Compound, Symmetry, experiment, Functional, Result
NbCr5, "Cmmm, no. 65", -, DFT (PBEsol), crystallographic density D_x 7.978 g/cm³; mean NN distance 2.433 Å; unit-cell edge length a 4.123 Å; b lattice parameter 12.27 Å; lattice parameter c 2.904 Å; average distance from the Nb site to its 8 nearest neighbors 2.555 Å
CdSe, P63/mmc, CdSe (P63mc): density 5.66 g/cm³, DFT (PBEsol), crystallographic density D_x 7.050 g/cm³; mean NN distance 2.825 Å; unit-cell edge length a 3.983 Å; lattice parameter c 6.561 Å; average distance from the Cd site to its 8 nearest neighbors 2.939 Å
Ca2IrInO6, "C2/m, no. 12", -, DFT (PBEsol), crystallographic density D_x 6.492 g/cm³; mean NN distance 2.052 Å; unit-cell edge length a 9.525 Å; b lattice parameter 5.583 Å; lattice parameter c 5.612 Å; cell angle beta (conventional cell) 124.1 °
Al3B2As4Sb, Cm, -, DFT (r2SCAN), crystallographic density D_x 4.347 g/cm³; mean NN distance 2.248 Å; unit-cell edge length a 20.08 Å; b lattice parameter 3.812 Å; lattice parameter c 5.428 Å; cell angle beta (conventional cell) 105.5 °
HgSe2, "Fm-3m, no. 225", -, DFT (r2SCAN), crystallographic density D_x 7.760 g/cm³; mean NN distance 2.921 Å; unit-cell edge length a 6.745 Å; average distance from the Hg site to its 8 nearest neighbors 2.921 Å
inverse perovskite LiSrH3, Pm-3m, "density 2.877 g/cm³ (perovskite, X-ray powder diffraction), a = 3.836 Å (293 K, X-ray powder diffraction)", DFT (PBEsol), crystallographic density D_x 3.067 g/cm³; mean NN distance 2.032 Å; unit-cell edge length a 3.752 Å; average distance from the Sr site to its 12 nearest neighbors 2.653 Å
Au8Ba2Bi3P, Pm, -, DFT (PBEsol), crystallographic density D_x 12.40 g/cm³; mean NN distance 2.779 Å; unit-cell edge length a 8.628 Å; b lattice parameter 4.665 Å; lattice parameter c 9.170 Å; cell angle beta (conventional cell) 114.5 °
KCs3I4, Cmmm, -, DFT (PBEsol), crystallographic density D_x 3.718 g/cm³; mean NN distance 3.690 Å; unit-cell edge length a 10.62 Å; b lattice parameter 15.00 Å; lattice parameter c 5.302 Å; average distance from the Cs site to its 6 nearest neighbors 3.793 Å
MgCd6Te7, "R3m, no. 160", -, DFT (r2SCAN), crystallographic density D_x 5.389 g/cm³; mean NN distance 2.830 Å; unit-cell edge length a 4.630 Å; lattice parameter c 79.27 Å; average distance from the Cd site to its 4 nearest neighbors 2.839 Å
CS2 (carbon bisulfide), "P4_2/mnm, no. 136", CS2 (phase not stated): density 1.5539 g/cm³ (157.5 K), r2SCAN+rVV10, crystallographic density D_x 1.596 g/cm³; mean NN distance 1.552 Å; unit-cell edge length a 5.242 Å; lattice parameter c 5.764 Å; mean radius of the first coordination shell around the sulfur site 1.552 Å
post-perovskite zinc metagermanate, -, -, hybrid DFT (HSE06), crystallographic density D_x 6.635 g/cm³; mean NN distance 1.929 Å; unit-cell edge length a 2.806 Å; b lattice parameter 9.449 Å; lattice parameter c 7.022 Å; average distance from the Zn site to its 8 nearest neighbors 2.271 Å
LaTlInSbSe4, "P2/m, no. 10", -, DFT (r2SCAN), crystallographic density D_x 6.112 g/cm³; mean NN distance 3.021 Å; unit-cell edge length a 7.465 Å; b lattice parameter 4.282 Å; lattice parameter c 8.002 Å; cell angle beta (conventional cell) 107.9 °